Computed values

[hybrid DFT (HSE06)] CdHgSeTe (R3m), (11-20) surface, 4.5 Å film: ionization energy = 5.81 eV
[DFT (PBEsol)] NbTa2TiO8 (P-1): formation energy = -2.81 eV per atom
[DFT (LDA)] CoNi2Si6 (10-10) (P-3m1), 13.1 Å thick (remark: doubtful: it includes the strain energy of another functional's geometry): surface energy = 1.95 J/m²
[DFT (PBEsol)] Al4Te2SeS, two-dimensional structure: lattice constant a = 3.845 Å, lattice constant b = 6.658 Å, height between the outermost atoms = 5.081 Å
[DFT (LDA)] CaH2 (110) (Fm-3m), 22.8 Å thick (remark: doubtful: the k-points may have missed a band edge, or a crossing of bands): electron affinity = 2.55 eV
[MACE-MPA-0 (machine-learned potential)] Ru2PtNi (P4mm): formation energy = 0.03 eV per atom
[DFT (PBE)] L10 NiFe (101) (P4/mmm), 10.1 Å thick (remark: doubtful: it includes the strain energy of another functional's geometry): surface energy = 2.14 J/m²
[optB88-vdW] HfPtSe2Te2 (Pm) (remark: doubtful: it includes the strain energy of another functional's geometry): formation energy = -0.65 eV per atom
[DFT (PBE)] ScPdZnAl (110) (F-43m), 4.5 Å thick: mean distance to the nearest neighbour = 2.632 Å, distance between the film's outermost nuclei = 2.730 Å, shortest distance between two atoms = 2.583 Å
[DFT (r2SCAN)] Ta2WMoC4 (C2), S-on-C substitution (S_{C}) (next to 2 Mo, 3 Ta and 1 W), site fraction 1/12: lattice constant a = 5.782 Å, lattice constant b = 10.40 Å, lattice constant c = 2.991 Å, mean distance from the doped site to its 6 nearest neighbours = 2.360 Å, change in volume per atom = 2.850 %
[DFT (PBEsol)] MnHgTe2 (11-20) (R3m), 9.1 Å thick (remark: not the ground state): mean distance to the nearest neighbour = 2.685 Å, distance between the film's outermost nuclei = 7.448 Å, shortest distance between two atoms = 2.644 Å
[DFT (PBE)] Ga2AlAs3 (Cm): volume = 23.7 Å³ per atom
[DFT (r2SCAN)] ordered Si0.5Sn0.5 (R3m), Sb-on-Sn substitution (Sb_{Sn}) (next to 4 Sn), site fraction 1/16 (remark: doubtful: it includes the strain energy of another functional's geometry): substitution energy = 0.22 eV
[MACE-MPA-0 (machine-learned potential)] TiVO4 (I-4m2) (remark: without LO-TO splitting): highest zone-center phonon = 463 cm⁻¹
[HSE03] BiSbSe2Te (R3m), two-dimensional structure, 3 monolayers (remark: doubtful: the run may have ended in a false, metastable or unconverged electronic or spin state): ionization energy = 5.58 eV
[DFT (LDA)] ScN, (110) film, about 10 Å thick: electron affinity = 3.38 eV
[hybrid DFT (HSE06)] Ga4AlP5 (R3m), (11-20) surface, 7.7 Å film: electron affinity = 3.96 eV
[MACE-MPA-0+D3(BJ) (machine-learned potential)] ordered Bi2Se1.5Te1.5 (Pm), neutral Se-site vacancy (V_{Se}) (site 6 of 6), supercell size: 40 atoms, reference: pure elements: formation energy = 1.46 eV
[PET-OMat-S (machine-learned potential)] Ta2NbC3 (Immm): bulk modulus = 307 GPa
[PBE+D3(BJ)] TaMoS4 (P-6m2), neutral S-on-Mo antisite, 24-atom cell: mean outward shift of the defect site's first shell of neighbours = 0.049 Å, largest shift of a host atom = 0.078 Å
[HSE06@PBE] orthorhombic TlF (Pbcm): calculated smallest direct gap = 3.825 eV
[PET-OMAD-S (machine-learned potential)] Zr3MoC4 (C2/m): lowest optical phonon at the zone centre (negative if imaginary) = 134.8 cm⁻¹
[DFT (PBE)] SbNi2AlO6 (R3), neutral Ni-site vacancy (V_{Ni}) (site 1 of 2), simulation box of 40 atoms: net spin moment of the cell = 0.000 μB, largest spin moment on one atom = 1.485 μB
[SevenNet-l3i5 (machine-learned potential)] B2 SiRu, neutral Si-site vacancy (V_{Si}), 32-atom host supercell, Ru-rich regime: formation energy = -0.09 eV
[PBE+D3(BJ)] Mg3Zn2O5 (C2/m) (remark: doubtful): hole mass (harmonic mean over directions) = 1.573 m_e
[MACE-MPA-0 (machine-learned potential)] ScInGa2Al4O12 (P1): bulk modulus = 156 GPa
[DFT (PBEsol)] V3B4 (Immm), (100) surface, 5.9 Å film: density of states within about 0.2 eV of the Fermi level = 0.534 states/eV per atom
[hybrid DFT (HSE06)] Ba2ZrTiO6 (P4/mmm): calculated band gap = 3.76 eV; vs experiment: Ba2ZrTiO6 (alloy, Pm-3m): band gap 3.3 eV (diffuse reflectance)
[DFT (PBE)] ordered RuGa0.5Al0.5 (110) (P4/mmm), 6.3 Å thick: density of states within about 0.2 eV of the Fermi level = 0.979 states/eV per atom
[DFT (PBEsol)] TiCrC2 (R-3m), W-on-Cr substitution (W_{Cr}), site fraction 1/7: lattice constant a = 2.949 Å, lattice constant c = 14.55 Å, mean distance from the doped site to its 6 nearest neighbours = 2.101 Å, change in volume per atom = 2.178 %
[DFT (PBEsol)] WGeSi (I4mm), Ga-on-Ge substitution (Ga_{Ge}), site fraction 1/9: density of states within about 0.4 eV of the Fermi level = 0.213 states/eV per atom
[PET-MAD-S 1.6 (machine-learned potential)] hcp Y (P63/mmc), (11-20) surface, 9.0 Å film: surface energy = 1.14 J/m²